Task: estimate the DFT-r2SCAN result for a substitutional manganese impurity at the zinc site (site 2 of 4) in Zn4CdMgO6 [P3m1] (Mn doping level: 25%).
Answer: lattice constant a 3.316 Å, lattice constant c 16.17 Å, mean distance from the doped site to its 4 nearest neighbours 2.037 Å and change in volume per atom 2.159 %

When AlKF4 (P4/mbm) is measured, a = 5.045, c = 6.159 Å (diffraction).
Q: What does DFT-PBEsol give for AlKF4 [P4/mbm]?
A: The lattice constant a is 5.059 Å, the lattice constant c is 6.193 Å, the density is 2.976 g/cm³, the mean distance to the nearest neighbour is 1.979 Å and the mean distance from K to its 8 nearest neighbours is 2.849 Å.

Task: estimate the PBE+D3(BJ) result for a substitutional iodine impurity at the selenium site (2-fold site) in Sb2Se3 [Pnma] (site fraction 1/24).
Answer: lattice constant a 11.70 Å, lattice constant b 4.037 Å, lattice constant c 11.37 Å, mean distance from the doped site to its 2 nearest neighbours 3.054 Å and change in volume per atom 2.005 %

Task: estimate the DFT-PBEsol result for a substitutional nitrogen impurity at the oxygen site (next to 2 W) in WZrK2O6 [P4/mmm] (N doping level: 16.7%).
Answer: lattice constant a 4.048 Å, lattice constant c 8.158 Å, mean distance from the doped site to its 2 nearest neighbours 2.027 Å and change in volume per atom 1.150 %

Task: estimate the DFT-PBEsol result for GeSi2 [P-3m1] (under +1% of biaxial strain in the (0001) plane ({111} on the underlying cubic axes)).
Answer: lattice constant a 3.934 Å and lattice constant c 9.474 Å

Task: estimate the DFT (LDA) result for Ga substituting for Ge (site 1 of 4) in CoPd2NiGe4 [Pm] (12.5% Ga).
Answer: lattice constant a 5.524 Å, lattice constant b 3.342 Å, lattice constant c 6.057 Å, mean distance from the doped site to its 8 nearest neighbours 2.564 Å and change in volume per atom -0.279 %

Experiment gives GaHf2Sb3 (P-4m2) a = 3.898, c = 8.627 Å (X-ray powder diffraction).
Q: What does DFT-PBEsol give for GaHf2Sb3 [P-4m2]?
A: The lattice constant a is 3.880 Å and the lattice constant c is 8.583 Å.

Task: estimate the DFT-r2SCAN result for N substituting for O (next to 2 Al and 1 Sc) in GaScAl2O6 [Imm2] (1 in 24).
Answer: lattice constant a 5.182 Å, lattice constant b 7.477 Å, lattice constant c 4.858 Å, mean distance from the doped site to its 3 nearest neighbours 1.989 Å and change in volume per atom 0.913 %

Q: What does DFT-PBEsol give for a substitutional silicon impurity at the arsenic site (site 2 of 2) in InAl5P3As3 [Cm] (Si doping level: 16.7%)?
A: The lattice constant a is 6.873 Å, the lattice constant b is 11.88 Å, the lattice constant c is 6.968 Å, the mean distance from the doped site to its 4 nearest neighbours is 2.451 Å and the change in volume per atom is -0.073 %.

Experiment gives VSi2 (P6422) a = 4.571 Å (hexagonal) and a density of 4.63 g/cm³ (C40).
Q: What does DFT-PBEsol give for hexagonal VSi2?
A: The lattice constant a is 4.537 Å, the lattice constant c is 6.334 Å, the density is 4.726 g/cm³, the mean distance to the nearest neighbour is 2.477 Å and the shortest distance between two atoms is 2.470 Å.

Q: What does DFT-r2SCAN give for Zn5Mg2O7 [R3m]?
A: The lattice constant a is 3.223 Å and the lattice constant c is 55.15 Å.

Task: estimate the DFT-PBE result for a substitutional silicon impurity at the phosphorus site in In2PAs [R-3m] (site fraction 1/7).
Answer: lattice constant a 3.983 Å, lattice constant c 19.77 Å, mean distance from the doped site to its 6 nearest neighbours 2.828 Å and change in volume per atom 0.553 %

Task: estimate the DFT-r2SCAN result for a substitutional cadmium impurity at the tin site in SnCu2Ag [P-6m2] (site fraction 1/8).
Answer: lattice constant a 4.115 Å, lattice constant c 4.844 Å, mean distance from the doped site to its 6 nearest neighbours 2.716 Å and change in volume per atom 0.022 %

Task: estimate the DFT-r2SCAN result for a substitutional oxygen impurity at the nitrogen site (site 3 of 4) in GaScY6N8 [C2/m] (O doping level: 6.25%).
Answer: lattice constant a 22.09 Å, lattice constant b 3.375 Å, lattice constant c 5.911 Å, mean distance from the doped site to its 6 nearest neighbours 2.464 Å and change in volume per atom 0.604 %

Task: estimate the DFT-r2SCAN result for a substitutional antimony impurity at the silicon site (site 1 of 2) in SnMg4GeSi2N8 [P1] (site fraction 1/4).
Answer: lattice constant a 5.177 Å, lattice constant b 5.651 Å, lattice constant c 6.630 Å, mean distance from the doped site to its 4 nearest neighbours 2.085 Å and change in volume per atom 4.065 %

Task: estimate the DFT-PBEsol result for a substitutional iron impurity at the nickel site (next to 6 Co and 6 Ni) in NiCo2Ir [P3m1] (Fe doping level: 12.5%).
Answer: lattice constant a 2.586 Å, lattice constant c 16.12 Å, mean distance from the doped site to its 12 nearest neighbours 2.517 Å and change in volume per atom 0.165 %